Simulation summary

formula, symmetry, system, measured, functional, result
Si4C3Ge, I-42m, -, -, GGA-PBE, lattice constant a 4.695 Å; lattice constant c 9.257 Å
rhombohedral Li₇TaO₆, #146, "point defect Ni_Li (site 3 of 3), doped with 7.14% nickel", -, LDA, lattice constant a 5.457 Å; lattice constant c 14.43 Å; mean distance from the doped site to its 3 nearest neighbours 2.090 Å; change in volume per atom 1.113 %
rhombohedral Hf₂ZrCN, #160, -, -, r²SCAN, lattice constant a 3.274 Å; lattice constant c 23.78 Å; density 10.70 g/cm³; mean distance to the nearest neighbour 2.235 Å; shortest distance between two atoms 2.183 Å
rhombohedral CoNiSi₄, #166, "point defect As_Si (10-fold site), 1 out of 16", -, GGA-PBEsol, lattice constant a 3.792 Å; lattice constant c 18.57 Å; mean distance from the doped site to its 10 nearest neighbours 2.562 Å; change in volume per atom 1.591 %
orthorhombic ordered Ge₀.₃Si₀.₇, #44, -, -, GGA-PBEsol, lattice constant a 3.901 Å; lattice constant b 19.47 Å; lattice constant c 5.502 Å
rhombohedral ordered Ga₀.₆Al₀.₄As₀.₈Sb₀.₂, #160, -, -, GGA-PBEsol, lattice constant a 4.074 Å; lattice constant c 49.96 Å
tetragonal La₂HgCuSb₄, #115, -, -, GGA-PBE, lattice constant a 4.491 Å; lattice constant c 10.60 Å; density 7.991 g/cm³; mean distance to the nearest neighbour 3.072 Å; mean distance from Hg to its 12 nearest neighbours 3.219 Å
GeTiO₃, -, "point defect Bi_Ge in a sheet, 1 out of 6", -, GGA-PBEsol, lattice constant a 5.007 Å; height between the outermost atoms 4.250 Å; mean distance from the doped site to its 3 nearest neighbours 2.085 Å; change in area per atom 0.774 %
triclinic Ga₅AlAs₄Sb₂, #1, "point defect Ge_Ga (site 3 of 5), 1 out of 10", -, r²SCAN, lattice constant a 4.149 Å; lattice constant b 7.184 Å; lattice constant c 10.93 Å; mean distance from the doped site to its 4 nearest neighbours 2.558 Å; change in volume per atom 1.290 %
tetragonal ordered In₀.₂₅Ga₀.₂₅Al₀.₅N, #82, -, -, GGA-PBE, lattice constant a 4.606 Å; lattice constant c 9.129 Å; density 5.050 g/cm³; mean distance to the nearest neighbour 1.950 Å; shortest distance between two atoms 1.906 Å
tetragonal Ti₂PdZn, #99, -, -, GGA-PBE, lattice constant a 3.192 Å; lattice constant c 6.156 Å; density 7.081 g/cm³; mean distance to the nearest neighbour 2.702 Å; shortest distance between two atoms 2.683 Å
trigonal ordered Si₀.₅Ge₀.₅, #156, -, -, GGA-PBE, lattice constant a 3.971 Å; lattice constant c 9.706 Å
monoclinic ordered Rb₀.₅Na₀.₅HO, #6, "point defect Ba_Rb, 1 out of 6", -, GGA-PBE, lattice constant a 4.255 Å; lattice constant b 4.159 Å; lattice constant c 6.176 Å; mean distance from the doped site to its 15 nearest neighbours 3.084 Å; change in volume per atom 0.832 %
anatase TiO₂, -, "point defect Nb_Ti, 1 out of 10", -, GGA-PBEsol, lattice constant a 3.801 Å; lattice constant c 9.543 Å; mean distance from the doped site to its 6 nearest neighbours 1.973 Å; change in volume per atom 1.256 %
tetragonal ordered W₀.₅Mo₀.₅O₃, #103, -, -, GGA-PBEsol, lattice constant a 5.188 Å; lattice constant c 7.980 Å
Ga2TeSe, R-3m, -, -, GGA-PBEsol, lattice constant a 3.964 Å; lattice constant c 19.51 Å; density 6.490 g/cm³; mean distance to the nearest neighbour 2.780 Å; shortest distance between two atoms 2.751 Å
HfTiSi2O8, I-4m2, "P substituting for O (site 2 of 2), 1 in 24", -, GGA-PBE, lattice constant a 6.561 Å; lattice constant c 6.143 Å; mean distance from the doped site to its nearest neighbour 2.111 Å; change in volume per atom 4.500 %
orthorhombic Zr₂NbCN₂, #44, "point defect O_N (site 1 of 2), doped with 10% oxygen", -, r²SCAN, lattice constant a 3.231 Å; lattice constant b 4.575 Å; lattice constant c 9.685 Å; mean distance from the doped site to its 6 nearest neighbours 2.366 Å; change in volume per atom 0.181 %
trigonal ordered MoS₀.₇₅Se₁.₂₅, #156, "point defect Nb_Mo (site 1 of 4), 1 out of 12", -, r2SCAN+D3(BJ), lattice constant a 3.267 Å; lattice constant c 25.35 Å; mean distance from the doped site to its 6 nearest neighbours 2.503 Å; change in volume per atom 0.454 %
orthorhombic FeAlF₅, #71, -, "a = 3.557, b = 6.203, c = 7.429 Å (diffraction, on the paper's own axes)", GGA-PBEsol, lattice constant a 3.587 Å; lattice constant b 6.200 Å; lattice constant c 7.487 Å; density 3.546 g/cm³; mean distance to the nearest neighbour 1.829 Å; shortest distance between two atoms 1.794 Å
orthorhombic ordered Zr₀.₅Ti₀.₅O₂, #31, -, "Zr0.5Ti0.5O2 (orthorhombic, Pbcn): density = 5.15 g/cm³ (theoretical density from unit cell)", GGA-PBEsol, lattice constant a 3.894 Å; lattice constant b 6.240 Å; lattice constant c 9.273 Å; density 2.994 g/cm³; mean distance to the nearest neighbour 1.884 Å; shortest distance between two atoms 1.791 Å
trigonal ordered Al₀.₅Ga₀.₅N, #156, -, -, GGA-PBEsol, lattice constant a 3.148 Å; lattice constant c 10.19 Å
rock salt YBi, #225, -, a = 6.256 Å (NaCl type), GGA-PBEsol, lattice constant a 6.238 Å; density 8.152 g/cm³; mean distance to the nearest neighbour 3.119 Å; shortest distance between two atoms 3.119 Å
W3GeSi5, Fmm2, "Ga substituting for Si (next to 3 Ge, 2 Si and 5 W), 1 in 15", -, GGA-PBE, lattice constant a 4.603 Å; lattice constant b 13.81 Å; lattice constant c 7.981 Å; mean distance from the doped site to its 10 nearest neighbours 2.683 Å; change in volume per atom 0.721 %